Computed values

At the vdW-DF-cx level, K (Im-3m) shows an average volume per atom of 74.2 Å³/atom. Experimentally, it has a volume of 75.62 Å³/atom (diffraction).
According to r2SCAN meta-GGA, β-Ag8SnSe6 (remark: it relaxed far from the starting structure) has an average volume per atom of 23.2 Å³/atom. In experiments on it, the volume is 22.80 Å³/atom (diffraction).
According to BEEF-vdW, YbAgGe (ytterbium silver germanide) (P-62m) has an average volume per atom of 21.8 Å³/atom. In experiments on it, the volume is 19.81 Å³/atom (diffraction).
At the vdW-DF3-opt2 level, La10OSe14 (I41/acd) shows an average volume per atom of 26.4 Å³/atom. In the lab, it shows a volume of 26.70 Å³/atom (293 K, diffraction).
At the MS2 level, MgO (Fm-3m) shows an average volume per atom of 9.2 Å³/atom. Measurements on it find a volume of 9.28 Å³/atom (77 K, diffraction).
According to BEEF-vdW, half-Heusler ErPdBi has an average volume per atom of 25.5 Å³/atom.
According to PBE+D3, intermetallic GdNi (Cmcm) has an average volume per atom of 19.6 Å³/atom. Measurements on GdNi (Cmcm) find a volume of 20.62 Å³/atom (diffraction).
At the BEEF-vdW level, full-Heusler Ni2TiIn shows an average volume per atom of 14.6 Å³/atom.
According to RPBE, intermetallic LiIn (Fd-3m) has an average volume per atom of 21.4 Å³/atom. Experiment gives it a volume of 19.53 Å³/atom (diffraction).
At the revPBE level, rock-salt LaP (Fm-3m) shows an average volume per atom of 28.2 Å³/atom. Experiment gives LaP (Fm-3m) a volume of 27.18 Å³/atom (diffraction).
According to MS2, ordered In0.5Al0.5P (I-42d) has an average volume per atom of 22.8 Å³/atom.
According to r2SCAN meta-GGA, intermetallic LaIn3 (Pm-3m) has an average volume per atom of 27.1 Å³/atom.
At the optB86b-vdW level, beta-K3AlF6 shows an average volume per atom of 15.2 Å³/atom.
According to revPBE+D3, rhombohedral BiI3 (R-3) has an average volume per atom of 41.0 Å³/atom. Experiment gives it a volume of 42.23 Å³/atom (diffraction).
At the r²SCAN+D4 level, α-Zn3P2 (P42/nmc) shows an average volume per atom of 18.0 Å³/atom. When it is measured, the volume is 18.59 Å³/atom (diffraction).
According to optB88-vdW, B2 HfRh has an average volume per atom of 17.3 Å³/atom. Measurements on HfRh (Pm-3m) find a volume of 16.80 Å³/atom (diffraction).